Calculated properties

compound  space group  system  functional  remark  result  lab value
Na₆CdCl₈  Fm3̄m  -  PBEsol+D3(BJ)  -  volume 22.2 Å³ per atom  -
Y2Sc3InN6  Pm  neutral N vacancy (site 6 of 6), 36-atom cell, from the pure elements  DFT-LDA  doubtful: it includes the strain energy of another functional's geometry  ΔE_f 3.65 eV  -
Mg₁₀Al₃In  Cm  -  PET-MAD-S 1.6 (machine-learned potential)  -  volume 21.5 Å³ per atom  -
As2S3  -  sheet  DFT (PBE)  -  conduction band minimum below the vacuum level 3.84 eV  -
Ge2SnSiO8  P1  -  DFT (PBE)  -  average electron effective mass 0.63 m₀  -
ZrTiSe₄  P2/m  2D sheet, 1 layer  PBE+D3(BJ)  -  heat of formation -1.10 eV atom⁻¹  -
NaZnSb  P4/nmm  Au substituting for Zn, 1 in 8  PET-OMat-S (machine-learned potential)  -  ΔE_sub 0.02 eV  -
W3MoTe3Se5  Pm  -  DFT-LDA  doubtful: it includes the strain energy of another functional's geometry  E_mix (ref. W₃MoTe₈ and W₃MoSe₈, both Pm) -6.590 meV per atom  -
L21 NbFe₂Al  -  V_Nb[0] defect, 32-atom cell  DFT (PBE)  doubtful: the moment doesn't fit the electron count, so bands are partly filled on this k-mesh  total magnetic moment per cell 4.359 μ_B; maximum spin magnetic moment on a single atom 0.708 μ_B  -
CoCuAl₂  -  (110) slab, about 10 Å thick  DFT (PBEsol)  -  net magnetization 0.09 Bohr magnetons per atom  -
Ga4TeSe3  P3m1  Br substituting for Se (site 6 of 6), 1 in 18  PBE+D3(BJ)  doubtful  total magnetic moment per cell 0.121 μ_B; maximum spin magnetic moment on a single atom 0.009 μ_B  -
MoSeTe  R3m  -  PBE+D3(BJ)  -  lowest q = 0 optical phonon frequency ν_opt (minus sign if imaginary) 139.5 cm⁻¹  -
WMo₃S₈  Imm2  Sᵢ[0] defect, 24-atom cell  PBE+D3(BJ)  -  calculated widest DOS gap near the Fermi level E_F 0.484 eV; calculated energy separation between the highest filled and lowest empty states 0.484 eV  -
ottemannite Sn2S3  Pnma  (010) surface, 5.7 Å film  DFT (PBEsol)  -  ionisation energy 5.91 eV  Sn2S3 (Pnma): ionisation energy = 4.66 eV (single crystal, 300 K, XPS)
β-GaAlO₃  C2/m  (100) facet, 11.9 Å film  DFT (PBE)  -  average distance from each atom to its closest neighbor 1.822 Å; vertical distance between the film's topmost and bottommost nuclei 9.982 Å; shortest interatomic distance 1.770 Å  -
CuCrS2  R3m  neutral Cu vacancy, 28-atom cell  optB88-vdW  -  total magnetic moment per cell 20 μ_B; maximum spin magnetic moment on a single atom 2.739 μ_B  -
alpha-cristobalite SiO₂  -  (001) facet, 5.3 Å film  PW91  -  ionisation energy 7.84 eV  SiO2 (amorphous): ionisation energy = 9.4 eV
ZrWC₂  R3̄m  Oᵢ[0] defect, 28-atom cell  RPBE  -  average DOS within approximately ±0.4 eV of the Fermi level 0.291 states/eV per atom  -
L12 La₃In  Pm3̄m  -  r2SCAN meta-GGA  -  lattice parameter a 5.076 Å  a = 5.07 Å (L1_2)
NbC  -  (001) film, about 11 Å thick  DFT (PBE)  -  lattice parameter a 3.170 Å; average distance from each atom to its closest neighbor 2.179 Å; vertical distance between the top and bottom atoms 9.041 Å  -
Sn3S2Se4  Cm  sheet, 2 layers  HSE06@PBE  -  calculated lowest direct band-gap energy E_dir 1.332 eV  -
ZrCrRu₂  P4/mmm  (110) facet, 4.5 Å film  RPBE  -  calculated band-gap energy 0.00 eV  -
ThCr2Si2-type BaRu2As2  I4/mmm  (101) surface, 11.8 Å film  DFT-LDA  -  workfunction 4.47 eV  -
Ga₃Sc₂AlN₆  P31m  (101̄0) facet, 14.8 Å film  DFT (PBE)  -  ionisation energy 4.19 eV  -
TaNb₃Cr₈  P3m1  -  MACE-MPA-0 (machine-learned potential)  -  heat of formation -0.05 eV atom⁻¹  -
Sn₂Si₃C₂Ge₃  Cm  (010) facet, 3.8 Å film  PET-OMat-S (machine-learned potential)  -  surface formation energy 0.70 J m⁻²  -
BiSbSeTe2  -  sheet  DFT (PBEsol)  doubtful  ionisation energy 5.73 eV  -
Zn₅Se₄Te  I4̄m2  Sb_Zn defect (site 1 of 3), 20% Sb  DFT (PBEsol)  -  lattice parameter a 3.989 Å; cell parameter along the c axis 31.89 Å; average bond length at the dopant site (4 nearest neighbors) 2.969 Å; relative variation of the volume per atom 8.116 %  -
diamond cubic Si  Fd-3m  -  DFT (PBEsol)  -  volume 20.1 Å³ per atom  volume = 20.02 Å³/atom (diffraction)
CoAuAgGa  P4mm  -  DFT (PBEsol)  -  volume 14.5 Å³ per atom  -
YAg₄In  F4̄3m  V_In[0] defect, 24-atom cell  SCAN  doubtful  average DOS within approximately ±0.4 eV of the Fermi level 0.353 states/eV per atom  -
CuAl2-type Zr₂Ni  -  -  DFT-LDA  -  average DOS within approximately ±0.2 eV of the Fermi level 1.061 states/eV per atom  -